[HSE06] tetragonal YCu₄Zn₂ (space group I4/mmm, no. 139), +1.5% biaxial strain in the (001) plane (remark: without LO-TO splitting): highest-frequency Γ mode without LO–TO splitting = 258 1/cm
[PET-MAD-S 1.6 (machine-learned potential)] monoclinic Cs₃KRb₂Au₃Br₃ (space group Cm, no. 8) (remark: without LO-TO splitting): highest-frequency Γ mode without LO–TO splitting = 102 1/cm
[r2SCAN+D3(BJ)] In2Ga2STe3 (space group P3m1), -1.5% biaxial strain in the (0001) plane (remark: without LO-TO splitting): highest-frequency Γ mode without LO–TO splitting = 292 1/cm
[PBEsol] hexagonal NaAlAsH (space group P6₃mc, no. 186), +1% uniaxial strain along [11-20] (remark: without LO-TO splitting): highest-frequency Γ mode without LO–TO splitting = 1605 1/cm
[HSE06] rhombohedral CdZn₄S₅ (space group R3m, no. 160) (remark: without LO-TO splitting): highest-frequency Γ mode without LO–TO splitting = 344 1/cm
[PBEsol] RbSeO4 (space group P-1) (remark: without LO-TO splitting): highest-frequency Γ mode without LO–TO splitting = 932 1/cm
[Stillinger-Weber (force field)] orthorhombic Cd₂STe (space group Pmn2₁, no. 31), at 1.5 GPa (remark: without LO-TO splitting): highest-frequency Γ mode without LO–TO splitting = 367 1/cm
[r2SCAN] HfNi2Si2 (space group I4/mmm), on the lattice of TiNi2Si2 (remark: without LO-TO splitting): highest-frequency Γ mode without LO–TO splitting = 540 1/cm
[r2SCAN] orthorhombic Pd₄SiGe (space group Imma, no. 74) (remark: without LO-TO splitting): highest-frequency Γ mode without LO–TO splitting = 402 1/cm
[PBEsol] tetragonal Ta₂CO (space group P4/mmm, no. 123), on the lattice of Zr2CO (remark: without LO-TO splitting): highest-frequency Γ mode without LO–TO splitting = 421 1/cm
[SG4] trigonal RbCaSbI₆ (space group P312, no. 149) (remark: without LO-TO splitting): highest-frequency Γ mode without LO–TO splitting = 189 1/cm
[HSE06] rhombohedral Cu₄SnSb (space group R3̄m, no. 166) (remark: without LO-TO splitting): highest-frequency Γ mode without LO–TO splitting = 217 1/cm
[rVV10] monoclinic Zr₂SnS₆ (space group C2/m, no. 12), on the lattice of Zr2TiS6 (remark: without LO-TO splitting): highest-frequency Γ mode without LO–TO splitting = 338 1/cm
[PBEsol] tetragonal AgTi₄ (space group I4/mmm, no. 139), +3% shear strain between [100] and [001] (remark: without LO-TO splitting): highest-frequency Γ mode without LO–TO splitting = 262 1/cm
[r2SCAN] Ba2BiNbO6 (space group R-3), +1% biaxial strain in the (0001) plane (remark: without LO-TO splitting): highest-frequency Γ mode without LO–TO splitting = 740 1/cm
[PET-MAD-S 1.6+D3(BJ) (machine-learned potential)] hexagonal LaCuO₂ (space group P6₃/mmc, no. 194) (remark: without LO-TO splitting): highest-frequency Γ mode without LO–TO splitting = 712 1/cm [experiment: LaCuO2 (3-layer polytype, R-3m): highest zone-centre phonon = 652 cm⁻¹ (powder, Raman)]
[PBEsol] tetragonal HfTi₂Ag₃ (space group P4/mmm, no. 123) (remark: without LO-TO splitting): highest-frequency Γ mode without LO–TO splitting = 212 1/cm
[r2SCAN] chalcopyrite MgSiP2 (space group I-42d) (remark: without LO-TO splitting): highest-frequency Γ mode without LO–TO splitting = 481 1/cm
[HSE06] SrPt2Hg3 (space group P6/mmm), +2.25% shear strain between [0001] and [11-20] (remark: without LO-TO splitting): highest-frequency Γ mode without LO–TO splitting = 164 1/cm
[r2SCAN+D3(BJ)] monoclinic Ge₂STe₃ (space group Cm, no. 8), +0.8% biaxial strain in the (001) plane (remark: doubtful: a label or description may not fit the structure that was computed; without LO-TO splitting): highest-frequency Γ mode without LO–TO splitting = 381 1/cm
[PBEsol] MgLaAl2 (space group P4/mmm) (remark: without LO-TO splitting): highest-frequency Γ mode without LO–TO splitting = 234 1/cm
[r2SCAN] monoclinic InAl₂P₂Sb (space group Cm, no. 8) (remark: without LO-TO splitting): highest-frequency Γ mode without LO–TO splitting = 435 1/cm
[r2SCAN] rhombohedral Y₃In₃ZrTe₈ (space group R3̄m, no. 166) (remark: without LO-TO splitting): highest-frequency Γ mode without LO–TO splitting = 189 1/cm
[PBEsol+U] delafossite ScCuO₂ (space group R3̄m, no. 166) (remark: without LO-TO splitting): highest-frequency Γ mode without LO–TO splitting = 686 1/cm